crystal	space group	case	method	remark	result	expt.
trigonal CoRhRu	P3m1	-	PBEsol+DMFT	-	largest long-lived d-shell local moment in the paramagnetic state 0.601 μ_B; maximum equal-time d-shell moment 1.618 μ_B	-
orthorhombic PdK2O2	Cmc2_1	neutral Li interstitial, 30 atoms per supercell, pure elements as reference	r2SCAN+D3(BJ)	-	energy of formation 1.0 eV	-
tetragonal TlGaSe2 (thallium gallium diselenide)	I4/mcm	(100) surface, thickness t = 8.0 Å	HSE06 hybrid DFT	-	calculated minimum direct band gap 1.673 eV	-
ZrPtIn5	P4/mmm	neutral In interstitial, 28-atom cell, from the pure elements	r2SCAN meta-GGA	-	energy of formation 2.4 eV	-
tetragonal Pt7CaSb2P2	I4/mmm	In substitutional on Sb, 1 out of 4	SCAN+rVV10	-	density of states N(E) averaged over approximately EF ± 0.4 eV 0.339 states/eV per atom	-
tetragonal TaN (tantalum mononitride)	I4_1md	-	r2SCAN meta-GGA	-	V/N 11 Å^3/atom	TaN (P6/mmm): volume = 11.28 Å³/atom (diffraction)
tetragonal Ni4YbP2	P4_2/mnm	-	HSE06 hybrid DFT	-	calculated electronic band gap 0.0 eV	band gap = 0 eV (a metal, no gap)
hexagonal MnFrBr3	P6_3/mmc	Cl substitutional on Br, 1 out of 18	DFT (PBEsol)	not the ground state	substitutional energy -0.3 eV	-
Au3Zn	P-6m2	(11-20) surface, 8.7 Å film	HSE06 hybrid DFT	doubtful: it includes the strain energy of another functional's geometry	surface energy per unit area 0.9 J/m²	-
Ge2Si3C5	-	Pb substituting for Si (site 2 of 3) in a sheet, 1 in 12	MVS	-	density of states N(E) averaged over approximately EF ± 0.4 eV 0.102 states/eV per atom	-
tetragonal MnZrGe	I4/mmm	(100) surface, thickness t = 11.3 Å	r2SCAN meta-GGA	-	nearest-neighbor distance averaged over all atoms 2.685 Å; separation of the film's two opposite outermost atomic planes 9.943 Å; shortest nearest-neighbor distance 2.607 Å	-
orthorhombic Pd13Mo3	Amm2	Cu substitutional on Pd (site 1 of 7), 1 out of 26	HSE06 hybrid DFT	-	density of states N(E) averaged over approximately EF ± 0.4 eV 0.561 states/eV per atom	-